formula; space group; case; functional; remark; result; measured
SrZn₂P₂; I4/mmm; -; DFT-PBEsol; -; "polycrystalline shear modulus in the Voigt-Reuss-Hill approximation 23.84 GPa; Hill Young's modulus E_H 63.67 GPa; elastic modulus C11 155.4 GPa; elastic modulus C12 18.76 GPa; elastic modulus C13 32.74 GPa; elastic modulus C33 105.8 GPa"; -
Pb₄Cd₂Se₅Te; P3̄m1; -; DFT-HSE06; -; lowest optical-branch frequency at the BZ center (negative for an imaginary mode) 24.40 1/cm; -
LiBiF6; P312; -; DFT (LDA); -; V/N 11.9 Å³/atom; LiBiF6 (R-3): volume 13.55 Å³/atom (diffraction)
NiAu₃; I4/mmm; -; DFT-r2SCAN; -; "phonon-limited basal-plane resistivity at 300 K 3.714 μΩ-cm; phonon-induced electrical resistivity in the c direction at 300 K 3.005 μΩ-cm; electron-phonon coupling constant λ 0.127; electron mean free path λ (300 K) 29.25 nm"; -
Na₂ScInI₆; R3; -; AK13; doubtful; orientationally averaged effective hole mass (harmonic average) 1.893 m0; -
YPd₆Ga; P4/mmm; -; DFT-r2SCAN; -; electronic DOS in a window of about ±0.2 eV centered on the Fermi energy 0.625 states/eV per atom; -
ZrRu₃Si₂; P6/mmm; -; DFT-r2SCAN; -; "elastic modulus C33 375.1 GPa; elastic modulus C44 122.3 GPa; Poisson's ratio (Voigt–Reuss–Hill average) 0.294; speed of sound (longitudinal, polycrystalline) 6.698 km s⁻¹; shear sound speed (polycrystalline) 3.620 km s⁻¹; Debye temperature Θ_D from the average sound velocity 485.3 K"; -
Ag₂HgSiSTe₃; Cm; -; MACE-MPA-0 (machine-learned potential); without LO-TO splitting; maximum zone-center phonon frequency (no LO-TO splitting) 453 1/cm; -
orthorhombic BaSi2; Pnma; -3% uniaxial strain along [010]; DFT-r2SCAN; -; "elastic strain energy 4.488 meV/atom; uniaxial stress (tension positive) -1.600 GPa"; -
CaMgAu2Ga; I-4m2; -; DFT-PBEsol; -; resistivity ρ at 300 K 15.3 μΩ-cm; -
HgZn₃Se₂Te₂; R3m; +2% uniaxial strain along [1-100], other dimensions held; r²SCAN+D3(BJ); doubtful: the gap is so narrow that the bands may be crossed or inverted; calculated direct band gap 0.017 eV; -
YAlF₆; Fm3̄m; -; r²SCAN+rVV10; -; ΔE_f -4.16 eV atom⁻¹; -
Ni₅AuSn₆; R3̄; at 8 GPa; DFT-r2SCAN; -; electronic DOS in a window of about ±0.4 eV centered on the Fermi energy 0.421 states/eV per atom; -
RhIn2; I4/mcm; -; DFT-r2SCAN; doubtful; V/N 21.1 Å³/atom; -
InGa4PSb4; R3m; -; HSEsol; -; calculated bandgap energy 0.00 eV; -
Rh₃NiGa₂; P3̄m1; -; DFT-HSE06; -; "electronic DOS in a window of about ±0.2 eV centered on the Fermi energy 0.181 states/eV per atom; spin polarization P close to the Fermi level -15.19 %; max. atomic spin moment m_s 1.384 Bohr magnetons"; -